{"compound": "orthorhombic CuAg₃S₂", "space_group": "No. 72", "method": "DFT-LDA", "computed bandgap [eV]": 0.72, "measured": "CuAg3S2 (jalpaite, I41/amd): band gap = 1.05 eV (298 K, direct)"}
{"compound": "cubic Cr₂NiS₄", "space_group": "No. 227", "method": "DFT-LDA", "computed bandgap [eV]": 0.00}
{"compound": "hexagonal WS₂", "space_group": "No. 194", "system": "same cell size and shape as WSe₂", "method": "PBE0", "computed bandgap [eV]": 1.83, "measured": "unstrained WS2 (2H, P63/mmc): band gap = 1.35 eV (bulk)"}
{"compound": "cubic TaKO₃", "method": "GW (G₀W₀@PBE)", "computed bandgap [eV]": 3.26, "measured": "band gap = 3.6 eV (n-type)"}
{"compound": "zinc-blende BP", "space_group": "F-43m", "system": "-3% biaxial strain in the (111) plane", "method": "GW (G₀W₀@PBE)", "computed bandgap [eV]": 1.59, "measured": "unstrained BP (F-43m): band gap = 2.0 eV (300 K)"}
{"compound": "orthorhombic GeSi₂O₆", "space_group": "No. 21", "system": "(001)-plane biaxial strain: -2.4%", "method": "HSE06@PBE", "computed bandgap [eV]": 6.52}
{"compound": "hexagonal AgLa₃", "space_group": "No. 194", "method": "DFT-LDA", "computed bandgap [eV]": 0.00}
{"compound": "monoclinic Cu₇InO₄", "space_group": "No. 12", "method": "HSE06+D4", "computed bandgap [eV]": 1.33}
{"compound": "SnGe7Si4", "space_group": "Cm", "method": "GFN1-xTB (tight binding)", "remark": "doubtful: so small a gap may close between the k-points", "computed bandgap [eV]": 0.06}
{"compound": "WC-type MoP", "system": "(101̄0)-plane biaxial strain: -3%", "method": "DFT (PBE)", "computed bandgap [eV]": 0.00, "measured": "unstrained MoP (P-6m2): band gap = 0 eV (a metal, no gap)"}
{"compound": "Mo3SnTe8", "space_group": "Pmm2", "system": "+6.75% shear strain between [100] and [001]", "method": "DFT-LDA", "computed bandgap [eV]": 0.00}
{"compound": "A-type Y₂O₃", "method": "GW (G₀W₀@PBE)", "computed bandgap [eV]": 5.89, "measured": "Y2O3 (cubic, Ia-3): band gap = 5.6 eV"}